Calculated properties

Crystal	Space group	System	Method	Remark	Highest-frequency Γ mode without LO–TO splitting [1/cm]	experimental value
tetragonal NiCu2	I4/mmm, tetragonal	(001) in-plane biaxial strain of -0.8%	PBE	without LO-TO splitting	243	-
NaCl-type cadmium telluride	-	-	LDA	without LO-TO splitting	102	CdTe (F-43m): highest zone-centre phonon 141 cm⁻¹ (Raman scattering)
CsCl-type cobalt aluminide	-	P = 20 GPa	revPBE	without LO-TO splitting	394	-
hexagonal AgAuY2O4	P-6m2, hexagonal	-	PBEsol	without LO-TO splitting	668	-
trigonal Al2AsSb	P3m1, trigonal	-	LDA	without LO-TO splitting	361	-
orthorhombic TiWO5	Pmn21, orthorhombic	-	PET-MAD-S 1.6 (machine-learned potential)	without LO-TO splitting	993	-
tetragonal RuCoIrSi6	I4mm, tetragonal	-	MACE-MPA-0 (machine-learned potential)	without LO-TO splitting	345	-
orthorhombic ZrTi3Si2Ge2	Pmmm, orthorhombic	-	PET-MAD-S 1.6 (machine-learned potential)	without LO-TO splitting	344	-
sulvanite-type copper niobium sulfide	-	+1% [001] uniaxial strain	r2SCAN	without LO-TO splitting	433	unstrained Cu3NbS4 (P-43m): highest zone-centre phonon 440 cm⁻¹ (infrared reflectivity)
HfTe2	-	sheet, +2% biaxial strain in its plane	PBE	without LO-TO splitting	170	-
3C-silicon carbide	F-43m, cubic	(001) in-plane biaxial strain of +1%	EDIP (force field)	without LO-TO splitting	1103	unstrained SiC (3C (zinc blende), F-43m): highest zone-centre phonon 797.5 cm⁻¹ (292 K, FTIR reflectance)
tetragonal TiRhCu2Al8	P422, tetragonal	-	SevenNet-0 (machine-learned potential)	doubtful: it relaxed to a cell whose proportions differ from the given one's by over 8%; without LO-TO splitting	333	-
CdS	P63mc	on the lattice of CdSe	MACE-MPA-0+D3(BJ) (machine-learned potential)	without LO-TO splitting	239	CdS (F-43m): highest zone-centre phonon 246 cm⁻¹ (film, 4.1 nm, 100 K, in situ resonant Raman)
monoclinic SnSSe	P2/m, monoclinic	+3% [001] uniaxial strain	MACE-MPA-0+D3(BJ) (machine-learned potential)	without LO-TO splitting	288	-
orthorhombic SrPbSbI	Pmm2, orthorhombic	fixed SrPbAsI cell	PBE+D3(BJ)	without LO-TO splitting	163	-
monoclinic MgSn3O4	Cm, monoclinic	+2.4% [001] uniaxial strain	r2SCAN+rVV10	without LO-TO splitting	592	-
cubic Fe3Sn	Fm-3m, cubic	-	PET-OMat-S (machine-learned potential)	without LO-TO splitting	241	-
Ru3Co2Ga5	R-3m	-	SevenNet-0 (machine-learned potential)	without LO-TO splitting	226	-
rutile germania	-	-1% [001] uniaxial strain	PBE	without LO-TO splitting	789	unstrained GeO2 (rutile-type, P42/mnm): highest zone-centre phonon 873 cm⁻¹ (300 K, micro-Raman spectroscopy)
orthorhombic InSbS4	Cmmm, orthorhombic	-	PBEsol	without LO-TO splitting	346	-
tetragonal CdVO3	P4mm, tetragonal	-	PBEsol	without LO-TO splitting	746	-
YGaN2	P3m1	-	PBEsol	without LO-TO splitting	629	-
hexagonal Ir2GaSn	P-6m2, hexagonal	-	PET-OMAD-S (machine-learned potential)	without LO-TO splitting	193	-
trigonal Cd6S5Se	P3m1, trigonal	-	PBEsol	without LO-TO splitting	294	-